Crystal & Symmetry & System & Theory & Remark & Bulk modulus [GPa] & lab value \\
\hline
orthorhombic indium vanadate & - & - & PET-OMAD, Reuss's bound at 300 K, on a structure that the potential relaxed and DFT didn't & - & 76 & bulk modulus 69 GPa (powder, synchrotron X-ray diffraction in a diamond-anvil cell) \\
EuTiO3 & Pm-3m & - & PBE+D3 & - & 185 & bulk modulus 180.9 GPa (cubic perovskite, powder, 300 K, high-pressure x-ray diffraction) \\
zinc-blende boron phosphide & - & with r2SCAN cell and atomic positions & AFQMC, under hydrostatic pressure & in a supercell of 8 atoms, carried to the infinite crystal by the RPA & 169 & bulk modulus 173 GPa (zinc blende, elastic measurements) \\
diamond (carbon) & - & - & vdW-DF-cx & - & 440 & bulk modulus 442 GPa (diamond, isothermal) \\
H-phase Ti₂CS & - & - & BLYP & - & 161 & bulk modulus 191 GPa (MAX phase) \\
rock-salt potassium chloride & - & - & BLYP & - & 15 & bulk modulus 17.5 GPa (rocksalt, 298 K, isothermal, from compiled compressibilities) \\
huntite-type gadolinium iron borate & - & - & RPBE, Reuss's bound, as under hydrostatic pressure & - & 136 & - \\
tetragonal trinickel phosphide & - & - & r2SCAN & - & 221 & bulk modulus 195 GPa (schreibersite, 298 K, isothermal, 3rd-order Birch-Murnaghan fit, powder and single-crystal data combined, synchrotron XRD compression) \\
skutterudite PrRu₄P₁₂ & - & - & r2SCAN+rVV10 & - & 178 & bulk modulus 207 GPa (filled skutterudite) \\
quartz-type gallium orthoarsenate & - & - & vdW-DF-cx & - & 34 & - \\
lithium strontium aluminum fluoride (LiSrAlF₆) & P-31c & - & r2SCANh & - & 67 & - \\
scheelite-type calcium molybdate & - & - & optB86b-vdW & - & 82 & bulk modulus 83 GPa \\
rock-salt rubidium iodide & - & - & r2SCAN+D4 & - & 12 & bulk modulus 10.5 GPa (rocksalt, 298 K, isothermal, from compiled compressibilities) \\
wurtzite beryllia & - & - & LAK & - & 220 & bulk modulus 220.1 GPa (298 K, isothermal) \\
rock-salt quicklime & Fm-3m & - & PBEsol & - & 116 & bulk modulus 105.9 GPa (polycrystal, 298 K, adiabatic) \\
YCu2 & Imma & - & BEEF-vdW & - & 76 & - \\